Simulation summary

| Crystal | Space group | Case | Method | Remark | Result | measured |
|---|---|---|---|---|---|---|
| monoclinic Al₄NbTi₃ | Pm | - | HSE06 hybrid DFT | - | calculated band gap 0.00 eV | - |
| Li2PbGeSe4 | I-42m | - | MS0 | - | volume 24.0 Å³ per atom | - |
| CuHg2InSe4 | I-4 | - | DFT-LDA | - | volume 25.8 Å³ per atom | - |
| tetragonal AsNi₅Si | P4/mmm | - | DFT-LDA | - | volume 11.2 Å³ per atom | - |
| tetragonal HfN₂OZr | I4mm | - | DD-r2SCANH | - | calculated smallest direct gap 3.739 eV | - |
| hexagonal InN₂Ti₃ | P6₃/mmc | - | r2SCAN+D3(BJ) | - | density of states within about 0.4 eV of the Fermi level 0.501 states/eV per atom | - |
| VFeSb | F-43m | +1% uniaxial strain along [001] | DFT (PBEsol) | without LO-TO splitting | highest zone-center phonon 281 cm⁻¹ | - |
| cubic AlIrW₆ | Pm-3 | - | HSE12 | - | calculated band gap 0.00 eV | - |
| rhombohedral Al₄CdP₄Te | R3m | +1% uniaxial strain along [11-20] | r2SCAN meta-GGA | without LO-TO splitting | highest zone-center phonon 451 cm⁻¹ | - |
| tetragonal CuRuZn₂ | P4/mmm | - | r2SCAN meta-GGA | without LO-TO splitting | highest zone-center phonon 265 cm⁻¹ | - |
| BaGaSi | P-6m2 | - | DFT (PBEsol) | - | resistivity from phonons at 300 K (in the basal plane) 93.79 μΩ cm; resistivity from phonons at 300 K (along c) 404.7 μΩ cm; electron-phonon coupling constant λ 1.477; electrons' mean free path at 300 K 1.718 nm | - |
| rhombohedral CrCuSe₂ | R3m | - | DFT-LDA | doubtful: it includes the strain energy of another functional's geometry | formation energy -0.23 eV per atom | - |
| MgRh2O6 | P-31m | - | HSE06 hybrid DFT | - | density of states within about 0.2 eV of the Fermi level 0.422 states/eV per atom; shear modulus (Hill average) 68.24 GPa; Young's modulus (Hill average) 175.7 GPa; elastic constant C11 264.7 GPa; elastic constant C12 119.7 GPa; elastic constant C13 96.18 GPa | - |
| orthorhombic CMo₂N₂Nb | Amm2 | - | OFR2 | - | density of states within about 0.2 eV of the Fermi level 0.338 states/eV per atom | - |
| orthorhombic AgAuLi₂S₄Sn | I222 | - | r2SCAN meta-GGA | - | hole mass (harmonic mean over directions) 0.946 m_e | - |
| tetragonal Ta₂WZn | P4/mmm | - | N12 | - | density of states within about 0.4 eV of the Fermi level 0.502 states/eV per atom | - |
| rhombohedral CuInSn | R-3m | - | r2SCAN meta-GGA | - | phonon-limited resistivity at 300 K 8.4 μΩ cm | - |
| monoclinic AgNaSe₄Y₂ | P2/m | -3% uniaxial strain along [010] | DFT (PBEsol) | - | volume 23.6 Å³ per atom | - |
| rhombohedral As₂BeRb₄ | R-3m | - | DFT-LDA | - | calculated smallest direct gap 0.338 eV | - |
| AsGa | - | - | vdW-DF3-opt1 | - | volume 22.6 Å³ per atom | volume 22.59 Å³/atom (diffraction) |
| rhombohedral ordered Sc₀.₅Al₀.₅N | R3m | -3% biaxial strain in the (11-20) plane, other dimensions held | AM05 | - | calculated smallest direct gap 3.064 eV | - |
| trigonal Ga₂HfLaPd₂ | P-3m1 | - | r2SCAN+rVV10 | - | volume 19.9 Å³ per atom | - |
| orthorhombic ordered In₀.₅Ga₀.₅S | Pmn2₁ | -2.4% uniaxial strain along [010] | DFT (PBEsol) | doubtful: it relaxed to a cell whose proportions differ from the given one's by over 8% | energy relative to the unstrained cell 4.108 meV/atom; uniaxial stress, positive in tension -2.578 GPa | - |
| tetragonal GeRu₂SiSr | I4mm | - | HSE06 hybrid DFT | - | volume 18.7 Å³ per atom | - |